Computed values

When a Ga-for-Cd substitution (next to 6 Se) in Cd2SnSSe2 [#156] (12.5% Ga-doped) is calculated with SCAN, the DOS near EF (about ±0.4 eV) is 0.137 states/eV per atom.
When TaWMo [#107] is calculated with LDA, the DOS near EF (about ±0.4 eV) is 0.440 states/eV per atom.
When a neutral missing Si atom in MoGeSi [#107] (27-atom supercell) is calculated with PBEsol, the DOS near EF (about ±0.4 eV) is 0.402 states/eV per atom.
We ran PBE on a neutral Ge vacancy in Ti4Si3Ge [Fmmm] (32-atom cell) and found that its DOS near EF (about ±0.4 eV) is 0.728 states/eV per atom.
We ran r2SCAN on TiNbAlC [#164] and found that its DOS near EF (about ±0.4 eV) is 0.325 states/eV per atom.
We ran PBE on ZrSc3InGa [#156] and found that its DOS near EF (about ±0.4 eV) is 1.091 states/eV per atom and its ΔE_mix vs. P-6m2 Sc4InGa and P-6m2 Zr4InGa is 7.542 meV atom⁻¹.
We ran PBEsol on a Pb-for-Sb substitution in La4Sb3 [#220] (1/12 substitution) and found that its DOS near EF (about ±0.4 eV) is 0.899 states/eV per atom.
When an In-for-Mo substitution (site 1 of 3) in Mo3ReSe8 [#25] (1/6 substitution) is calculated with PBE+D3(BJ), the DOS near EF (about ±0.4 eV) is 0.548 states/eV per atom.
We ran PBE on Ca2NbTiO6 [#123] and found that its DOS near EF (about ±0.4 eV) is 0.210 states/eV per atom.
We ran LDA on a neutral As vacancy (next to 3 Al and 1 Ga) in GaAlNAs [P3m1] (32-atom cell) and found that its DOS near EF (about ±0.4 eV) is 0.146 states/eV per atom.
We ran PBEsol on a neutral missing Ba atom in ordered Ba0.25Sr0.75 [#225] (32-atom supercell) and found that its DOS near EF (about ±0.4 eV) is 1.374 states/eV per atom.
We ran r2SCAN+D3(BJ) on a Bi-for-Se substitution (next to 3 Ta) in TaMoSe4 [#187] (1/16 substitution) and found that its DOS near EF (about ±0.4 eV) is 0.275 states/eV per atom.
When Ca2AsP5 [Cm] is calculated with r2SCAN, the DOS near EF (about ±0.4 eV) is 0.043 states/eV per atom and the ΔE_mix vs. C2/m CaAs3 and C2/m CaP3 is 25.36 meV atom⁻¹.
When Pt3Rh5 [#139] is calculated with revPBE, the DOS near EF (about ±0.4 eV) is 1.517 states/eV per atom.
When a Zr-for-Ti substitution in β-TiCl3 [#193] (25% Zr-doped) is calculated with PBEsol, the DOS near EF (about ±0.4 eV) is 0.471 states/eV per atom.
We ran PBE on Nb2CN [#58] and found that its DOS near EF (about ±0.4 eV) is 0.416 states/eV per atom and its ΔE_mix vs. P63/mmc NbN and P63/mmc NbC is -16.74 meV atom⁻¹.
We ran PBE on Ti2CN [#166] and found that its DOS near EF (about ±0.4 eV) is 0.319 states/eV per atom.
We ran PBE on a Si-for-C substitution in HfNbCN [#160] (biaxial ε∥ = +1.5% on (0001), doping level 1/7) and found that its DOS near EF (about ±0.4 eV) is 0.326 states/eV per atom.
We ran PBE+D4 on neutral N at an interstitial site in fcc Cu (27-atom supercell) and found that its DOS near EF (about ±0.4 eV) is 0.306 states/eV per atom.
We ran PBEsol on ZrTiInC [#187] and found that its DOS near EF (about ±0.4 eV) is 0.359 states/eV per atom.
When a Cl-for-O substitution (next to 6 Mg) in LiMg6MnO8 [#123] (1/16 substitution) is calculated with PBE, the DOS near EF (about ±0.4 eV) is 0.073 states/eV per atom, the electron spin polarization in an energy window around EF is 85.40 %, the total spin moment per cell is 9.005 μ_B and the maximum spin magnetic moment on a single atom is 4.050 μ_B.
We ran optB88-vdW on antiperovskite Ti3InN (remark: doubtful) and found that its DOS near EF (about ±0.4 eV) is 1.041 states/eV per atom.
When HfIr3Co3As4 [#38] is calculated with r2SCAN, the DOS near EF (about ±0.4 eV) is 0.577 states/eV per atom.
When a Ga-for-Ge substitution (next to 4 Ge) in Ge3C [#156] (1/27 substitution) is calculated with PBEsol, the DOS near EF (about ±0.4 eV) is 0.212 states/eV per atom.
When a P-for-S substitution (next to 3 Sb) in SbNbS4 [#187] (1/16 substitution) is calculated with rev-vdW-DF2, the DOS near EF (about ±0.4 eV) is 0.533 states/eV per atom.
We ran LDA on a Nb-for-Mo substitution (site 2 of 2) in TiMo3S8 [#187] (16.7% Nb-doped) and found that its DOS near EF (about ±0.4 eV) is 0.227 states/eV per atom.
When ordered NiGe0.5Si0.5 [#26] is calculated with PBEsol, the DOS near EF (about ±0.4 eV) is 0.289 states/eV per atom.
As measured, HfN (Fm-3m) has a shear modulus of 174 GPa (rock salt), a Young's modulus of 530 GPa (fcc), a C11 of 679 GPa (295 K, neutron scattering), a C12 of 119 GPa (rock salt) and a C44 of 150 GPa (rock salt). We ran PBEsol on rock-salt HfN and found that its DOS near EF (about ±0.4 eV) is 0.302 states/eV per atom, its Hill shear modulus is 169.9 GPa, its VRH-averaged elastic modulus E is 427.4 GPa, its elastic stiffness coefficient c11 is 648.1 GPa, its elastic stiffness coefficient c12 is 116.4 GPa and its elastic stiffness coefficient c44 is 125.0 GPa.
We ran GFN1-xTB (tight binding) on a neutral C vacancy (next to 1 Ge and 3 Si) in Ge3Si3C2 [P3m1] (32-atom cell) and found that its DOS near EF (about ±0.4 eV) is 0.200 states/eV per atom.
When a neutral Hf vacancy (8-fold site) in Hf5Ga3 [P63/mcm] (32-atom cell) is calculated with MS2 (remark: doubtful: the average over energy may be far from the value at the Fermi level itself, and can even change the other way), the DOS near EF (about ±0.4 eV) is 0.763 states/eV per atom.
When B20 AlPt [#198] is calculated with PBE (remark: doubtful), the DOS near EF (about ±0.4 eV) is 0.172 states/eV per atom.
When As substituting for Se (next to 3 Ti) in TiPtSe4 [P-3m1] (6.25% As) is calculated with PBE+D3(BJ), the DOS near EF (about ±0.4 eV) is 0.271 states/eV per atom.